DFT results

PBE0 gives monoclinic F6GdK3 (space group P2_1/c, no. 14) a formation energy from the elements of -3.42 eV/atom.
r2SCANh gives monoclinic orthophosphoric acid (space group P2_1/c, no. 14) a volume of 10.0 Å3/atom. In the lab, it shows a volume of 9.77 Å³/atom (295 K, diffraction).
RPBE predicts that AgBiP2Se6 (space group R-3) (remark: it relaxed far from the starting structure) has a formation energy from the elements of -0.18 eV/atom.
PBE+D3 predicts that OsSe2 (space group Pa-3) has a formation energy from the elements of -0.24 eV/atom. When it is measured, the formation enthalpy is -120.1 kJ/mol (cubic, 298 K).
optB88-vdW gives titanite-type CaO5Si2 an isotropic shear modulus of 64.3 GPa, an isotropic modulus of elasticity E of 171 GPa, a ν (polycrystalline) of 0.331, an elastic stiffness c11 of 258 GPa, an elastic stiffness c12 of 86.4 GPa and an elastic stiffness c13 of 89.6 GPa.
optB88-vdW gives orthorhombic Ag2BaS4Sn (space group I222, no. 23) a length of lattice vector a of 6.886 Å, a unit cell dimension b of 7.255 Å and a unit-cell edge length c of 8.133 Å. Measurements on it find a = 6.854, b = 7.127, c = 8.117 Å (diffraction, on the paper's own axes).
rVV10 predicts that orthorhombic GaGd4S9Sb (space group Aea2, no. 41) has a local spin moment on Gd of 6.88 μB.
optB88-vdW predicts that spinel zinc thiochromite (space group Fd-3m, no. 227) has a length of lattice vector a of 10.008 Å. Experimentally, ZnCr2S4 (Fd-3m) has a = 9.983 Å (spinel).
PBE0 gives post-perovskite calcium iridate a volume of 11.3 Å3/atom. Experiment gives it a volume of 11.31 Å³/atom (293 K, diffraction).
r2SCAN+D4 gives fcc gold a length of lattice vector a of 4.109 Å. Experimentally, it has a = 4.079 Å (cubic, 300 K).
BLYP gives Heusler Ni2NbGa (space group Fm-3m) a volume of 14.0 Å3/atom.
HSEsol gives perovskite potassium trifluorocobaltate(II) a formation energy from the elements of -2.70 eV/atom.
revPBE+D3 predicts that ilmenite nickel titanium trioxide (remark: D3 may have made this false) has a volume of 10.1 Å3/atom. In the lab, it shows a volume of 10.08 Å³/atom (diffraction).
HSE06, corrected for spin-orbit coupling predicts that cotunnite-type thorium disulphide has a formation energy from the elements of -2.23 eV/atom. Experiment gives ThS2 (Pnma) a formation enthalpy of -626.3 kJ/mol (298 K).
vdW-DF-cx gives tetragonal tungsten silicide (space group I4/mmm, no. 139) an elastic stiffness c33 of 549 GPa, an elastic stiffness c44 of 206 GPa and an elastic stiffness c66 of 210 GPa. Measurements on it find a C33 of 552.3 GPa, a C44 of 211.6 GPa and a C66 of 217.5 GPa.
r2SCAN+rVV10 predicts that CuAs2O4 (space group P42/mbc) has a magnetic moment of 0.14 μB per atom. In the lab, it shows a saturation moment per atom of 0.15 μB (tetragonal trippkeite (schafarzikite type), 1.85 K, SQUID magnetization).
DFT-r2SCAN gives zinc-blende beryllium selenide (space group F-43m, no. 216) a length of lattice vector a of 5.163 Å. As measured, it has a = 5.139 Å (sphalerite, 298 K).
PBE0 predicts that tetragonal Ge2Na2Se6Zn (space group I4/mcm, no. 140) (after r2SCAN+rVV10 structural relaxation) has a calculated band-gap energy of 2.91 eV. As measured, Ge2Na2Se6Zn (tetragonal) has a band gap of 2.36 eV.
DFT-r2SCAN gives pyrite-type manganese diselenide a cohesive energy of 3.40 eV/atom.
HSE06+D3 gives zinc-blende GaN (space group F-43m) a formation energy from the elements of -0.65 eV/atom. In the lab, GaN (P63mc) shows a formation enthalpy of -130 kJ/mol (a quantity whose measured values have been debated).
AM05 predicts that cubic ammonium chloride (space group P-43m, no. 215) has an elastic stiffness c33 of 43.5 GPa, an elastic stiffness c44 of 10.7 GPa and an elastic stiffness c66 of 10.7 GPa.
optB88-vdW predicts that chalcopyrite manganese germanium diarsenide has a local spin moment on Mn of 3.69 μB.
DFT-r2SCAN gives C14 zirconium dialuminide (space group P6_3/mmc, no. 194) a length of lattice vector a of 5.278 Å and a unit-cell edge length c of 8.731 Å. As measured, it has a = 5.282, c = 8.748 Å (Zn2Mg type).
r2SCAN with independent particles and HSE06's gap, at 589 nm gives fluorite calcium difluoride (r2SCAN-optimized structure) a refractive index n of 1.47 and a Δn of 0.000. In the lab, it shows a refractive index of 1.434 (fluorspar, at 589 nm). In the lab, CaF2 (Fm-3m) shows a size of the birefringence of 0.0025 (evaporated film, from columnar microstructure, optic axis normal to film).
DFT-PBE gives trigonal Bi2CaMg2 (space group P-3m1, no. 164) a length of lattice vector a of 4.792 Å and a unit-cell edge length c of 7.721 Å. As measured, it has a = 4.724, c = 7.651 Å (173 K, diffraction).
AM05 predicts that orthorhombic LaGaO3 (space group Pnma) has a volume of 11.8 Å3/atom. In experiments on it, the volume is 11.74 Å³/atom (diffraction).
DFT-PBEsol gives tetragonal Ge3Nb5 a formation energy from the elements of -0.55 eV/atom.
r2SCAN+U, with HSE06's ε∞ predicts that Ba2CoWO6 (space group Fm-3m) has a static relative permittivity of 21.9. When Ba(Co0.5W0.5)O3 (alloy, Fm-3m) is measured, the static permittivity is 19 (ceramic, at microwave frequency).
DFT-PBEsol gives tetragonal tungsten tetrachloride oxide (space group I4, no. 79) (remark: the highest of several in any direction) a LO phonon frequency at Γ of 884 cm⁻¹.
r2SCAN+D3 predicts that Cs2AgBiCl6 double perovskite (space group Fm-3m) has a length of lattice vector a of 10.748 Å. Experiment gives it a = 10.793 Å (cubic double perovskite, single crystal, 298 K, single-crystal X-ray diffraction).
PBE0 gives alpha-indium monochloride a length of lattice vector a of 12.542 Å. As measured, it has a = 12.368 Å (cubic).
PBE+D3 predicts that arcanite (dipotassium sulfate) (remark: the highest of several in any direction) has a LO phonon frequency at Γ of 1148 cm⁻¹.